DFT results

Crystal	Space group	Method	Volume [Å³/atom]	experimental value
SnPb2GeP4	I-4	DFT (LDA)	24	-
Ga2Pt3Sr	P6/mmm	PET-MAD-S 1.6 (machine-learned potential)	18	-
Rb2O	P4_2/mnm	DFT (r2SCAN)	30	Rb2O (Fm-3m): volume = 25.52 Å³/atom (diffraction)
ZnCo2ZrHf	Imm2	hybrid DFT (HSE06)	15	-